PET-OMat-S (machine-learned potential) gives Nb2RuCo3 in R-3m, rhombohedral a ΔHf of -0.13 eV per atom.
r²SCAN predicts that BaPbSnBiO6 in F-43m, cubic has a theoretical E_gap of 0.00 eV.
r²SCAN predicts that LaAg2O4 in I4_1/a, tetragonal (+0.75% (001) biaxial strain) has a strain-induced change in total energy of 0.693 meV per atom and a mean in-plane stress σ∥ (positive = tensile) of 1.319 GPa.
HSE12s predicts that Hf5Mn4Co in P4/mmm, tetragonal (remark: doubtful: it relaxed to a cell whose proportions differ from the given one's by over 8%) has an average DOS within approximately ±0.2 eV of the Fermi level of 0.412 states/eV per atom, a near-EF spin polarization of 13.01 % and a largest local magnetic moment (spin contribution) of 4.587 μB.
MACE-MPA-0 (machine-learned potential) gives Mn3Co in P-4m2, tetragonal a ΔHf of -0.06 eV per atom.
LDA gives Yb2AgAuIn4 in Amm2, orthorhombic (uniaxial [010] strain of -3%) (remark: 4f levels left out) a theoretical E_gap of 0.00 eV.
GGA-PBEsol predicts that CaAg2 in Imma, orthorhombic (+2% (001) biaxial strain) has a strain-induced change in total energy of 3.326 meV per atom and a mean in-plane stress σ∥ (positive = tensile) of 1.173 GPa.
GGA-PBEsol predicts that Sr5N2Se2 in C2/m, monoclinic (external pressure of 8 GPa) has a volume per atom of 22.4 Å3/atom.
AM05 gives RbKZnSe in F-43m, cubic a ΔHf of -0.49 eV per atom.
GGA-PBEsol predicts that PdSiTe in Pca21 has a Debye temperature from elastic wave velocities of 325.9 K.
HSE gives Cr2ZnC in R-3m, rhombohedral (remark: doubtful: it includes the strain energy of another functional's geometry) a ΔHf of 0.55 eV per atom.
LDA predicts that cubic perovskite TlNiF3 (+2% (110) biaxial strain) has a net spin moment of 0.00 μB per atom. In the lab, unstrained TlNiF3 (6H, P63/mmc) shows a saturation moment per atom of 0.084 μB (77 K).
GGA-PBEsol gives Ca6SnSiNF in F-43m, cubic a longitudinal acoustic velocity (polycrystalline average) of 5.882 km s⁻¹, a S-wave velocity of the polycrystalline material of 3.697 km s⁻¹ and a Debye temperature from elastic wave velocities of 432.9 K.
r²SCAN predicts that lithium niobite (LiNbO2) ([1-100] axis strained by +3%, remaining dimensions unchanged) has a direction-averaged hole mass mh (harmonic mean) of 0.630 m₀, a strain-induced change in total energy of 11.03 meV per atom and a σ (uniaxial, tension positive) of 12.33 GPa.
GGA-PBEsol predicts that Ba2MgSeO6 in Fm-3m, cubic (+2.4% (001) biaxial strain) has a strong-absorption edge at α = 10 × 10⁴ cm⁻¹ of 5.343 eV, an optical reflectance for 589 nm light of 14.67 %, a n at 589 nm of 2.214, an extinction coefficient at 589 nm of 0.219, a n at 193 nm of 2.462 and an extinction coefficient at 193 nm of 0.407.
GGA-PBEsol predicts that Ba2In7Sn in P-4m2, tetragonal has a volume per atom of 29.4 Å3/atom.
r²SCAN gives Ga4BAs3Sb2 in Cm, monoclinic a direction-averaged hole mass mh (harmonic mean) of 0.109 m₀.
LDA gives Ag2Sn3PbAs6 in P1 (remark: doubtful: it includes the strain energy of another functional's geometry) a ΔHf of 0.10 eV per atom.
r²SCAN predicts that Ga3Al4P6As in R3m, rhombohedral (+3.6% (0001) biaxial strain) has a strain-induced change in total energy of 31.16 meV per atom and a mean in-plane stress σ∥ (positive = tensile) of 6.371 GPa.
r²SCAN predicts that Y2TaN3O in Immm, orthorhombic (at the lattice parameters of La2TaN3O) has a theoretical min. direct gap of 0.837 eV.
HSE gives antiperovskite Ca3SnO (external pressure of 0.5 GPa) a volume per atom of 22.4 Å3/atom. Experimentally, Ca3SnO (Pm-3m) at ambient pressure has a volume of 22.59 Å³/atom (diffraction).
HSE06@PBE predicts that hafnium oxysulfide in P2_13, cubic (uniaxial [001] strain of +3%) has a theoretical min. direct gap of 4.743 eV.
PET-OMat-S (machine-learned potential) gives Sr2PtPd3Ga4 in P-4m2 a volume per atom of 20.6 Å3/atom.
LDA gives Pt2Sn5 in R-3m, rhombohedral a volume per atom of 23.0 Å3/atom.
MS-B86bl gives URu3B2 in P6/mmm, hexagonal an average DOS within approximately ±0.2 eV of the Fermi level of 0.573 states/eV per atom, a near-EF spin polarization of 27.39 % and a largest local magnetic moment (spin contribution) of 1.533 μB.
GGA-PBEsol predicts that Sc4GeTe3 in Pm-3m has an average DOS within approximately ±0.2 eV of the Fermi level of 0.448 states/eV per atom, an isotropic shear modulus μ (Hill approximation) of 40.35 GPa, a Young's modulus E in the Hill approximation of 102.6 GPa, a C11 of 183.8 GPa, a C12 of 20.46 GPa and a C44 of 24.11 GPa.
PET-OMat-S (machine-learned potential) predicts that Z-phase TaCrN has a volume per atom of 11.2 Å3/atom.
r²SCAN predicts that Cd3Be2Se3Te2 in R3m (at 4 GPa) has an average DOS within approximately ±0.2 eV of the Fermi level of 0.195 states/eV per atom.
AM05 gives Ba2MnNbO6 in Fm-3m, cubic (treated as non-magnetic) a volume per atom of 12.4 Å3/atom.
optB86b-vdW gives NiAl2B2 in P4/mbm, tetragonal an average DOS within approximately ±0.2 eV of the Fermi level of 0.305 states/eV per atom.
LDA gives Nb4Zn3 in P6/mmm a ΔHf of -0.16 eV per atom.
GGA-PBEsol predicts that Pb3Ti2SnO9 in Cm, monoclinic ([001] axis strained by -4.5%, remaining dimensions unchanged) has a theoretical min. direct gap of 2.535 eV.